Simulation summary

Calculations on FeB-type BMn in #62 with DFT-PBE yield an a-axis lattice constant of 5.441 Å, a cell parameter along the b axis of 2.981 Å and a c-axis length of 4.111 Å. As measured, BMn (Pnma) has a = 5.539, b = 2.962, c = 4.127 Å (single crystal, 295 K, single-crystal X-ray diffraction, on the paper's own axes).